Simulation summary

Within r2SCAN meta-GGA, orthorhombic Cu$_{5}$Ni$_{7}$ (Pmm2, no. 25) is found to have a lattice constant a of 2.481 angstrom, a cell length b of 7.472 angstrom and a length of lattice vector c of 7.029 angstrom.

Within r2SCAN meta-GGA, Zr substituting for Ta (Zr$_{Ta}$) in tetragonal Ge$_{2}$TaTiV$_{2}$ (P4mm, no. 99) (site fraction 1/4) is found to have a lattice constant a of 3.588 angstrom, a length of lattice vector c of 7.109 angstrom, an average of the 5 shortest interatomic distances from the doping site of 2.678 angstrom and a change in average atomic volume of 1.395 %.

Within r2SCAN meta-GGA, Ge substituting for C (Ge$_{C}$) (site 1 of 4) in monoclinic ordered Sn$_{0.125}$Si$_{0.875}$C (C2, no. 5) (site fraction 1/24) is found to have a lattice constant a of 10.02 angstrom, a cell length b of 4.493 angstrom, a length of lattice vector c of 8.975 angstrom, an average of the 4 shortest interatomic distances from the doping site of 2.202 angstrom and a change in average atomic volume of 3.320 %.

Within r2SCAN meta-GGA, As substituting for Ge (As$_{Ge}$) (site 2 of 6) in trigonal Ge$_{6}$PbSi$_{5}$ (P3m1, no. 156) (site fraction 1/18) is found to have a lattice constant a of 3.980 angstrom, a length of lattice vector c of 20.00 angstrom, an average of the 4 shortest interatomic distances from the doping site of 2.603 angstrom and a change in average atomic volume of 0.312 %.

Within DFT (PBEsol), Cu substituting for Sn in MnCo2Sn (Fm-3m) (1 in 8) is found to have a lattice constant a of 5.859 angstrom, an average of the 8 shortest interatomic distances from the doping site of 2.479 angstrom and a change in average atomic volume of -2.096 %.

Within r2SCAN meta-GGA, trigonal AgInSe$_{2}$ (P3m1, no. 156) is found to have a lattice constant a of 4.317 angstrom and a length of lattice vector c of 7.034 angstrom.

Hf substituting for Ta (Hf$_{Ta}$) in orthorhombic N$_{4}$Nb$_{2}$TaV (Pmm2, no. 25) (site fraction 1/4) was studied in r2SCAN meta-GGA, where its lattice constant a equals 2.920 angstrom, its cell length b equals 5.650 angstrom, its length of lattice vector c equals 5.032 angstrom, its average of the 6 shortest interatomic distances from the doping site equals 2.210 angstrom and its change in average atomic volume equals 0.553 %.

Within r2SCAN meta-GGA, monoclinic Ag$_{2}$CaZn$_{9}$ (C2/m, no. 12) is found to have a lattice constant a of 8.925 angstrom, a cell length b of 5.153 angstrom and a length of lattice vector c of 8.785 angstrom.

Cd substituting for Ga (site 1 of 3) in Sr2Pd3AuGa4 (P-4m2) (1 in 16) was studied in r2SCAN meta-GGA, where its lattice constant a equals 4.502 angstrom, its length of lattice vector c equals 10.12 angstrom, its average of the 4 shortest interatomic distances from the doping site equals 2.712 angstrom and its change in average atomic volume equals 0.885 %.

Within HSE06 hybrid DFT, BaNCOI (Pnma) is found to have a lattice constant a of 8.659 angstrom, a cell length b of 4.659 angstrom and a length of lattice vector c of 11.96 angstrom. As measured, BaNCOI (Pnma) has a = 8.545, b = 4.746, c = 11.601 Å (298 K, diffraction, on the paper's own axes).

Within r2SCAN meta-GGA, orthorhombic Al$_{4}$AsGa$_{2}$Sb$_{5}$ (Pmm2, no. 25) is found to have a lattice constant a of 4.300 angstrom, a cell length b of 12.94 angstrom and a length of lattice vector c of 6.068 angstrom.

Within DFT (PBEsol), monoclinic BiIn$_{4}$ (C2/m, no. 12) is found to have a lattice constant a of 9.999 angstrom, a cell length b of 4.678 angstrom, a length of lattice vector c of 7.240 angstrom, a density ρ of 8.219 g/cm^3, an average nearest-neighbor distance of 3.197 angstrom and a conventional-cell β of 127.1 °.

Ir substituting for Cu (Ir$_{Cu}$) in stannite CdCu$_{2}$Se$_{4}$Sn (I$\bar{4}$2m, no. 121) (site fraction 1/8) was studied in r2SCAN meta-GGA, where its lattice constant a equals 5.861 angstrom, its length of lattice vector c equals 11.53 angstrom, its average of the 4 shortest interatomic distances from the doping site equals 2.420 angstrom and its change in average atomic volume equals 0.771 %.

Mn substituting for Mg (Mn$_{Mg}$) (site 2 of 4) in orthorhombic CuGaMg$_{6}$ (Amm2, no. 38) (site fraction 1/24) was studied in r2SCAN meta-GGA, where its lattice constant a equals 4.748 angstrom, its average of the 12 shortest interatomic distances from the doping site equals 2.930 angstrom and its change in average atomic volume equals -1.050 %.

Within r2SCAN meta-GGA, tetragonal Ga$_{2}$LaPd$_{2}$ (P4/nmm, no. 129) is found to have a lattice constant a of 4.438 angstrom, a length of lattice vector c of 9.963 angstrom, a density ρ of 8.313 g/cm^3, an average nearest-neighbor distance of 2.682 angstrom and a smallest interatomic separation of 2.494 angstrom.

S substituting for O (site 3 of 11) in Magnéli phase Ti6O11 (P-1) (1 in 22) was studied in r2SCAN meta-GGA, where its lattice constant a equals 5.639 angstrom, its cell length b equals 7.317 angstrom, its length of lattice vector c equals 9.715 angstrom, its average of the 3 shortest interatomic distances from the doping site equals 2.273 angstrom and its change in average atomic volume equals 3.674 %.

rhombohedral Al$_{8}$C$_{11}$ClTa$_{4}$Ti$_{16}$ (R3m, no. 160) was studied in r2SCAN meta-GGA, where its lattice constant a equals 6.178 angstrom and its length of lattice vector c equals 48.66 angstrom.

Within DFT (PBEsol), Fe substituting for Mn in Mn2PdNi9 (P4/mmm) (12.5% Fe) is found to have a lattice constant a of 3.534 angstrom, a length of lattice vector c of 10.59 angstrom, an average of the 12 shortest interatomic distances from the doping site of 2.468 angstrom and a change in average atomic volume of -0.203 %.

tetragonal LaPd$_{4}$Sn$_{2}$ (P4$_{2}$/mnm, no. 136) was studied in r2SCAN meta-GGA, where its lattice constant a equals 8.144 angstrom, its length of lattice vector c equals 4.208 angstrom, its density ρ equals 9.543 g/cm^3, its average nearest-neighbor distance equals 2.757 angstrom and its smallest interatomic separation equals 2.678 angstrom.

Se substituting for S (Se$_{S}$) in tetragonal Ag$_{2}$CuS$_{4}$Sb (I$\bar{4}$2m, no. 121) (site fraction 1/16) was studied in r2SCAN meta-GGA, where its lattice constant a equals 5.469 angstrom, its length of lattice vector c equals 12.07 angstrom, its average of the 4 shortest interatomic distances from the doping site equals 2.576 angstrom and its change in average atomic volume equals 0.845 %.

Within r2SCAN meta-GGA, orthorhombic At$_{3}$CaCs (Cmcm, no. 63) is found to have a lattice constant a of 4.783 angstrom, a cell length b of 16.20 angstrom and a length of lattice vector c of 12.49 angstrom.

hexagonal Al$_{3}$Cu$_{2}$PdZr$_{3}$ (P$\bar{6}$2m, no. 189) was studied in r2SCAN meta-GGA, where its lattice constant a equals 6.586 angstrom and its length of lattice vector c equals 4.049 angstrom.

Within DFT (PBEsol), orthorhombic AsBa$_{2}$GaP (Pmmn, no. 59) is found to have a lattice constant a of 4.425 angstrom, a cell length b of 8.460 angstrom and a length of lattice vector c of 7.881 angstrom.

Within r2SCAN meta-GGA, Sb substituting for Zr (Sb$_{Zr}$) (6-fold site) in hexagonal OZr (11.1% Sb-doped) is found to have a lattice constant a of 5.303 angstrom, a length of lattice vector c of 3.309 angstrom, an average of the 6 shortest interatomic distances from the doping site of 2.544 angstrom and a change in average atomic volume of 4.380 %.